Computed values

| Formula | Space group | Case | Functional | Remark | Cell volume per atom [Å³/atom] | expt. |
|---|---|---|---|---|---|---|
| CuAg2NbS3Te | Cm | Cm order with 50% unlike pairs | r2SCAN | - | 26.1 | - |
| titanium hafnium vanadium nitride Ti2HfVN4 | R3m, rhombohedral | +3% biaxial strain in the (0001) plane | PBEsol | - | 10.0 | - |
| C6H10N4O | P-1, triclinic | - | rVV10 | - | 9.9 | volume 10.34 Å³/atom (123 K, diffraction) |
| barium yttrium manganese phosphide BaYMn4P4 | P4/mmm, tetragonal | at 3 GPa | HSE06 | doubtful | 18.9 | - |
| La4SSe5 | Immm | - | PBEsol | - | 30.3 | - |
| magnesium zinc oxide MgZn5O6 | C222, orthorhombic | +1.6% biaxial strain in the (010) plane | r2SCAN | - | 11.9 | - |
| Ru-Co compound RuCo4 | I4/m, tetragonal | - | PBEsol | - | 10.7 | - |
| SiO2 | Ia-3d, cubic | -1.5% biaxial strain in the (111) plane | PBEsol | - | 17.1 | unstrained SiO2 (P3221): volume 12.54 Å³/atom (diffraction) |
| Ruddlesden–Popper V2Sr3O7 | - | - | PBEsol | doubtful | 12.1 | - |
| Cu-Zn compound Cu4Zn5 | I4/mmm, tetragonal | -1% biaxial strain in the (001) plane | r2SCAN | - | 12.6 | - |
| Mn-Fe-Al compound MnFe14Al | Cmmm, orthorhombic | +0.5% uniaxial strain along [001] | MACE-MPA-0 (machine-learned potential) | - | 11.8 | - |
| barium bismuth vanadium nitride Ba2BiVN4 | P4mm, tetragonal | at 16 GPa | PBEsol | - | 15.3 | - |
| C22H12S4 | P-1, triclinic | - | PET-MAD-S 1.6+D3(BJ) (machine-learned potential) | doubtful: it relaxed to a cell whose proportions differ from the given one's by over 8% | 10.8 | volume 10.92 Å³/atom (93 K, diffraction) |
| Ni-Cu-Al compound Ni2CuAl | P2/m, monoclinic | - | r2SCAN | - | 11.4 | - |
| UBa2P2O10 | C2/m, monoclinic | - | MACE-MPA-0 (machine-learned potential) | - | 16.4 | volume 15.35 Å³/atom (293 K, diffraction) |
| cesium potassium gold antimonide CsK2Au3Sb2 | R-3m, rhombohedral | - | PET-OMat-S (machine-learned potential) | - | 33.9 | - |
| rock-salt CaO | Fm-3m | +2.4% uniaxial strain along [110] | PET-OMAD-S (machine-learned potential) | - | 13.7 | unstrained CaO (Fm-3m): volume 13.94 Å³/atom (298 K, diffraction) |
| 1:2 ordered perovskite Ta2MgBa3O9 | - | at 3 GPa | r2SCAN | - | 13.4 | Ta2MgBa3O9 (P-3m1) at ambient pressure: volume 13.65 Å³/atom (diffraction) |
| SiSn | F-43m | - | GFN1-xTB (tight binding) | - | 27.5 | - |
| copper gallium bismuth antimonide Cu6Ga2BiSb | P-6m2, hexagonal | - | r2SCAN | - | 16.8 | - |
| ordered Zn0.5Cd0.5S0.5Se0.25Te0.25 | Aem2, orthorhombic | - | Stillinger-Weber (force field) | - | 25.1 | - |
| perovskite-type TaRbO3 | - | - | vdW-DF3-opt1 | - | 13.1 | TaRbO3 (C2/m): volume 16.53 Å³/atom (diffraction) |
| strontium yttrium sulfide SrY2S3 | P-3m1, trigonal | started as P-3m1 (form 2) | r2SCAN | - | 22.9 | - |
| Cr-Pd compound Cr3Pd | Pm-3n, cubic | - | PBEsol | - | 12.1 | - |